A sheet of AuBr2CuO4 was studied in HSE, where its calculated lowest direct bandgap equals 1.563 eV.
SSeZr (space group P3m1) (uniaxial strain ∥ [11-20]: -1.2%) was studied in GGA-PBEsol, where its calculated lowest direct bandgap equals 1.041 eV.
2H-CuAlO2 (space group P63/mmc) was studied in TPSS, where its calculated lowest direct bandgap equals 2.585 eV.
YSc2InN4 (space group I-4m2) (-0.75% biaxial strain in the (001) plane) was studied in optB88-vdW, where its calculated lowest direct bandgap equals 0.810 eV.
BN (space group Fmm2) (-2.4% biaxial strain in the (010) plane) was studied in GW (G0W0 from PBE), where its calculated lowest direct bandgap equals 6.470 eV. In experiments on BN (hexagonal (layered), P63/mmc), the smallest direct gap is 6.42 eV (film, 300 K, photocurrent excitation spectroscopy).
orthorhombic-I hafnium oxide (ε_biax = +1.6% in the (001) plane, all other strains zero) was studied in DFT-LDA, where its calculated lowest direct bandgap equals 3.782 eV. In experiments on unstrained HfO2 (monoclinic, P21/c), the smallest direct gap is 5.61 eV (powder, 300 K, diffuse reflectance).
Within r2SCAN+rVV10, YScAl2N4 (space group Pmm2) (-3% uniaxial strain along [100]) is found to have a calculated lowest direct bandgap of 1.239 eV.
body-centered tetragonal zinc oxide was studied in HSE06@PBE, where its calculated lowest direct bandgap equals 2.536 eV. Measurements on ZnO (P63mc) find a band gap of 3.37 eV (300 K).
Within WC, CdMgO8Sc4 (space group F-43m) (keeping the MgCdIn4O8 lattice) is found to have a calculated lowest direct bandgap of 3.202 eV.
Within r2SCAN+D3(BJ), O6Si2Ti (space group C2) (+0.75% equibiaxial strain in (001)) is found to have a calculated lowest direct bandgap of 4.901 eV.
Within PBE+D3(BJ), CdMgS4Zn2 (space group P3m1) (uniaxial strain ∥ [11-20]: -1.5%) is found to have a calculated lowest direct bandgap of 1.770 eV.
Within HSE06@PBE, a sheet of FH6PSi is found to have a calculated lowest direct bandgap of 6.674 eV.